Ni$_2$AlAs (space group No. 26); PW91; V/N 13.7 Å³ per atom
BaHf₂O₆Sr (space group #123), (001) biaxial strain, ε = -1.5%; r²SCAN; V/N 13.8 Å³ per atom
RuCuAg (space group No. 107); PET-OMAD-S (machine-learned potential); V/N 13.8 Å³ per atom
elpasolite (K$_2$NaAlF$_6$), +3% biaxial strain in the (110) plane; PBE+D3; V/N 14.5 Å³ per atom; vs observed: unstrained K2NaAlF6 (Fm-3m): volume 13.36 Å³/atom (diffraction)